IrPtCuAl6 [P4mm] | MACE-MPA-0 (machine-learned potential) | volume 17.1 Å³/atom
Fe6Co2MnNi [I4mm], I4mm order with 71% unlike pairs | PBEsol | volume 10.9 Å³/atom
CaV2In4 [I4/mmm] | r2SCAN+rVV10 (remark: not the ground state) | volume 21.3 Å³/atom
hexagonal ZrO, at 20 GPa | r2SCAN | volume 11.9 Å³/atom; vs experiment: ZrO (Fm-3m) at ambient pressure: volume = 12.33 Å³/atom (diffraction)
Ca2CoO3 [C2/m] | PET-OMat-S (machine-learned potential) (remark: not the ground state) | volume 12.7 Å³/atom; vs experiment: Ca2CoO3 (Cm): volume = 19.71 Å³/atom (diffraction)
MoWSb3 [Cm], at 1 GPa | PBEsol | volume 20.6 Å³/atom
LuCr2AlO6 [R3] | r2SCAN | volume 10.2 Å³/atom
CSe2 [Cmce] | rVV10 | volume 27.8 Å³/atom
LaPt2Sn2 [P4/nmm] | PBEsol | volume 22.2 Å³/atom
PbSnO3 [R-3] | HSE06 (remark: doubtful: it relaxed to a cell whose proportions differ from the given one's by over 8%) | volume 18.7 Å³/atom; vs experiment: PbSnO3 (Fd-3m): volume = 15.39 Å³/atom (diffraction)
Pt3Ni3VSi2 [I-4m2], at 6 GPa | r2SCAN | volume 13.9 Å³/atom
CsBaP [P4/nmm] | MACE-MPA-0 (machine-learned potential) | volume 42.3 Å³/atom
tetragonal SrSnO3 | rigid-ion Morse (force field) | volume 13.4 Å³/atom; vs experiment: SrSnO3 (Pnma): volume = 13.13 Å³/atom (diffraction)
ErTlS2 [R-3m] | PBEsol | volume 24.5 Å³/atom; vs experiment: volume = 25.43 Å³/atom (diffraction)
BaEuAg2Cu2Ge4 [C222], -1% uniaxial strain along [001] | CHGNet 0.3.0 (machine-learned potential) | volume 20.9 Å³/atom
Sc3O [P6322], +1.5% biaxial strain in the (0001) plane | PET-OMAD-S (machine-learned potential) | volume 17.5 Å³/atom
Mg3ZnSeTe3 [P3m1] | MS2 | volume 30.3 Å³/atom
Sr2SnGeO6 [C2/m] | PBEsol | volume 12.1 Å³/atom
URuGa5 [P4/mmm] | PET-OMat-S (machine-learned potential) (remark: not the ground state) | volume 18.3 Å³/atom
Ta4MoSSe9 [R3m], -1.2% biaxial strain in the (0001) plane | r2SCAN+rVV10 | volume 21.2 Å³/atom
Sr3B2O6 [R-3c] | MS1 | volume 13.9 Å³/atom; vs experiment: volume = 13.48 Å³/atom (diffraction)
zincblende MgTe | LDA | volume 32.5 Å³/atom; vs experiment: MgTe (P63mc): volume = 32.42 Å³/atom (diffraction)
Bi2InS4I [C2/m] | PBEsol | volume 26.5 Å³/atom
Y5N3O3 [Pmm2] | r2SCAN | volume 20.1 Å³/atom
C2Cl4N3P [Cmcm] | r2SCAN+D3(BJ) | volume 19.3 Å³/atom
Nb2Fe3Co [P63/mmc] | GAM (remark: doubtful) | volume 13.9 Å³/atom
Np2Pt2In [P4/mbm] | PBEsol (remark: not the ground state) | volume 21.3 Å³/atom
CaZnSiGeN4 [I-4], +1% biaxial strain in the (001) plane | PBEsol | volume 11.9 Å³/atom
CO2 [P42/mnm], at 1 GPa | PBEsol+D3 | volume 12.8 Å³/atom; vs experiment: CO2 (Pa-3) at ambient pressure: volume = 14.82 Å³/atom (150 K, diffraction)
C6H2B2Cl2Se4 [P-1], -3% biaxial strain in the (001) plane | rVV10 | volume 18.3 Å³/atom
KAl6 [Pm-3m] | N12 | volume 33.6 Å³/atom
BAl3N2P2 [P3m1] | r2SCAN | volume 14.2 Å³/atom